tetragonal Hg2 S1 Se1 in P4/nmm, No. 129; SevenNet-l3i5 (machine-learned potential); bulk modulus 52 GPa
trigonal Al1 As1 In1 Sb1 in P3m1, No. 156, -3% axial strain in the [112̄0] direction; MACE-MPA-0 (machine-learned potential); volume 29.0 Å³/atom
CoPd3GeSi3 in Pm; PET-OMat-S (machine-learned potential); formation energy -0.48 eV/atom
Ba2ZrSnO6 in Fm-3m, +1% biaxial strain in the (001) plane; rigid-ion Morse (force field); volume 14.6 Å³/atom
trigonal Cu2 Ga1 In1 O4 in P3̄m1, No. 164; HSE06; calculated smallest direct gap 2.773 eV
zincblende magnesium selenide; vdW-DF-cx; bulk modulus 45 GPa [observed: MgSe (Fm-3m): bulk modulus = 62.8 GPa (powder, energy-dispersive X-ray diffraction under pressure)]
Zn2SSe in P3m1; PBE; lowest optical phonon at the zone centre (negative if imaginary) 60.51 cm⁻¹
Mo1 Se1 Te1, ultrathin sheet; PET-OMat-S (machine-learned potential); lowest optical phonon at the zone centre (negative if imaginary) 132.9 cm⁻¹
Mo1 O6 W1, ultrathin sheet; rev-vdW-DF2; calculated band gap 0.95 eV
orthorhombic F4 Ge3 P4 Zn3 in Imm2, No. 44, at 3 GPa; PBE; change in volume -10.11 %
cubic Hf1 Pt1 in Pm3̄m, No. 221, in the HfRu lattice; PW91; density of states within about 0.2 eV of the Fermi level 0.779 states/eV per atom; mean Fermi velocity 6.494 10⁵ m/s
Ga2 In2 S1 Se3, ultrathin sheet, biaxial in-plane strain ε = -1.5%; GLLB-SC (remark: doubtful); hole mass (harmonic mean over directions) 0.333 m_e
hexagonal WSeS (tungsten sulfoselenide) in P6̄m2, No. 187, (0001) biaxial strain, ε_∥ = +2.4%, ε_⊥ = 0; LDA; hole mass (harmonic mean over directions) 0.677 m_e
In5S5Cl in P21/m, +0.75% biaxial strain in the (001) plane; PBE (remark: doubtful: the k-points may have missed a band edge, or a crossing of bands); hole mass (harmonic mean over directions) 0.870 m_e
tetragonal Ba1 Ca1 O6 Ti2 in P4/mmm, No. 123; LDA; volume 11.7 Å³/atom
monoclinic HfZrO₄ (HZO) in P2₁/c, No. 14; PET-MAD-S 1.6 (machine-learned potential); energy relative to the Pc structure 34.01 meV/atom